[rigid-ion Morse (force field)] Ca6O8Sn (space group Fm-3m), at 1.5 GPa: cell volume per atom = 14 Å^3/atom
[LDA] ordered Hf0.5Zr0.5B (space group P4/mmm): formation energy = -0.4 eV/atom
[PET-OMAD-S (machine-learned potential)] Al3Pd2Sc3Si (space group P-62m): formation energy = -0.8 eV/atom
[r2SCAN] ordered Sn0.875Ge0.125 (space group I-42m): cell volume per atom = 27 Å^3/atom
[N12] CdHgTe7Zn5 (space group R3m) (remark: doubtful: it includes the strain energy of another functional's geometry): formation energy = -0.3 eV/atom
[PBEsol] antiperovskite Er3InC (space group Pm-3m) (remark: not the ground state): net spin moment = 1.7 μ_B/atom
[PBEsol] CoPtSi2 (space group Pmn2_1): electron-phonon resistivity at 300 K = 25 μΩ·cm
[WC] ordered InAs0.4Sb0.6 (space group R3m): density of states N(E) averaged over approximately EF ± 0.2 eV = 0.045 states/eV per atom
[GFN1-xTB (tight binding)] r-boron nitride (space group R3m), at 1 GPa: cell volume per atom = 9 Å^3/atom [observed: BN (F-43m) at ambient pressure: volume = 5.91 Å³/atom (diffraction)]
[PBEsol] TiNbMoZn (space group P4mm), -3% uniaxial strain along [001]: cell volume per atom = 15 Å^3/atom
[vdW-DF-cx] AgCsF6Hf (space group P312), +6.75% shear strain between [1-100] and [11-20]: strain energy = 1.041 meV per atom, shear stress τ = 0.250 GPa
[r2SCAN] BiF6HgLi (space group P3), +1% uniaxial strain along [0001]: min. optical phonon freq. at Γ (imag. as negative) = 45.23 1/cm, average high-frequency dielectric constant = 3.195, directionally averaged long-wavelength refractive index = 1.788, ne − no = 0.039
[PBEsol] HgIn2Te4 (space group P-42m): cell volume per atom = 35 Å^3/atom [observed: HgIn2Te4 (I-4): volume = 33.81 Å³/atom (diffraction)]
[HSE06] Ge2PbSi5 (space group Pmm2): formation energy = 0.2 eV/atom
[vdW-DF-cx] LaTi2Co2 (space group Fmmm): calculated bandgap energy = 0.0 eV
[CHGNet 0.3.0 (machine-learned potential)] BaMnO6W (space group P312): min. optical phonon freq. at Γ (imag. as negative) = 71.58 1/cm